Computed values

calcite-type MgCO3
functional: HSE06 hybrid DFT
theoretical band gap Eg: 7.2 eV

cotunnite-type CaH2 (Pnma, No. 62)
functional: diffusion Monte Carlo on cohesion (with LDA's fixed nodes)
DMC cohesive energy: 2.85 eV atom⁻¹
expt.: cohesive energy = 2.75 eV per atom

ZrFeCo (Imma, No. 74)
functional: derived from the RPA on the volume (on r2SCAN's orbitals)
mass density ρ within the random phase approximation (RPA): 7.91 g/cm³

Se2I2(211) (Aea2, No. 41)
functional: r2SCAN+rVV10
surface energy per unit area: 0.2 J/m²

TiVN (P4/nmm, No. 129)
functional: r2SCAN meta-GGA
mean atomic volume: 11 Å3/atom

Ru3Al2Si (Cmmm)
functional: r2SCAN meta-GGA
G: 132 GPa
elastic modulus: 335 GPa

GdYAl (Pnma, No. 62)
functional: r2SCAN meta-GGA
bulk modulus K: 54 GPa

YNi4Ga6(11-20) (P-6m2, No. 187), no spin
functional: r2SCAN meta-GGA
WF: 4.3 eV

L21 Ni2VGa
functional: r2SCAN meta-GGA
magnetic moment per atom: 0.0 Bohr magnetons per atom

HoTa7O19 (P-6c2, No. 188)
functional: r2SCAN meta-GGA
mean atomic volume: 12 Å3/atom

NiBe4Zn (F-43m, No. 216)
functional: the RPA on formation and cohesion (on r2SCAN's orbitals)
RPA cohesive energy: 3.23 eV atom⁻¹
RPA-calculated E_form: -0.21 eV atom⁻¹

Th2Al3Si (Pmm2, No. 25)
functional: the RPA on the volume (on r2SCAN's orbitals)
V0 (RPA): 22.19 Å3/atom

Hf2NbIn (Fm-3m, No. 225)
functional: r2SCAN meta-GGA
magnetic moment per atom: 0.0 Bohr magnetons per atom

Li4Mn3O8 (C2/m)
functional: the RPA on the spins' coupling (on r2SCAN+U's orbitals)
remark: too small to rank the orders
energy of antiparallel relative to parallel spins in the random phase approximation: -2 meV per magnetic atom

Co4Ga3Sn (R-3m)
functional: r2SCAN meta-GGA
mean atomic volume: 13 Å3/atom

Li3BO3 (P21/c, No. 14)
functional: HSE06 hybrid DFT
theoretical band gap Eg: 7.3 eV

CuAlTeSe (Cc)
functional: r2SCAN meta-GGA
clamped-ion permittivity ε∞ computed with the r2SCAN functional: 7.88

Ba3Si6O9N4 (P3, No. 143)
functional: derived from diffusion Monte Carlo on cohesion (with LDA's fixed nodes) and from the RPA on formation and cohesion (on r2SCAN's orbitals)
RPA underbinding in the cohesive energy: 0.27 eV atom⁻¹

SmCuP2 (I4/mmm, No. 139)
functional: r2SCAN meta-GGA
E_f: -1.0 eV atom⁻¹

BiS2 (C2/m)
functional: rev-vdW-DF2
magnetic moment per atom: 0.0 Bohr magnetons per atom

NaCaP (P-62m, No. 189)
functional: r2SCAN meta-GGA
mean atomic volume: 23 Å3/atom

ScZr2N3 (P-3m1, No. 164)
functional: r2SCAN meta-GGA
magnetic moment per atom: 0.0 Bohr magnetons per atom

C15 CaIr2 (Fd-3m)
functional: r2SCAN meta-GGA
magnetic moment per atom: 0.1 Bohr magnetons per atom

tetragonal TlInTe2 (I4/mcm, No. 140)
functional: AFQMC on cohesion (with the RPA's size correction)
E_coh (AFQMC): 2.90 eV atom⁻¹
proportion of the cohesion energy arising from correlation effects: 53.6 %

Ca3Pd4Si4 (Immm)
functional: r2SCAN meta-GGA
mean atomic volume: 19 Å3/atom

chalcopyrite MgSnAs2
functional: G0W0 with spin-orbit coupling
theoretical band gap Eg: 1.4 eV

Ti2MoPb (P4/mmm, No. 123)
functional: r2SCAN meta-GGA
E_f: -0.2 eV atom⁻¹

PrRhIn(10-10) (P-62m, No. 189)
functional: r2SCAN meta-GGA
surface energy per unit area: 1.2 J/m²

BiFeO (C2/m, No. 12)
functional: r2SCAN meta-GGA
mean atomic volume: 18 Å3/atom

MnSnF6 (R-3, No. 148)
functional: r2SCAN+U
mean atomic volume: 14 Å3/atom
expt.: volume = 14.93 Å³/atom (diffraction)

Ca3CoMnO6 (C2/c, No. 15)
functional: PBEsol+DMFT at 600 K
magnetic-ion PDOS normalized to the total DOS at the poorer DMFT gap edge (0 when the gap is absent or determined by a wide band): 30 %

Ta2N (P-31m, No. 162)
functional: r2SCAN meta-GGA
D_calc: 15.68 g/cm³
decomposition energy ΔEd (compound minus competing phases): -107 meV atom⁻¹
cohesive energy per atom: 7.89 eV atom⁻¹
DOS(EF): 0.29 per eV per atom
expt.: Ta2N (P63/mmc): cohesive energy = 7.98 eV per atom (atomization enthalpy at 298 K, thermochemical cycle); Ta2N (hexagonal): density = 15.81 g/cm³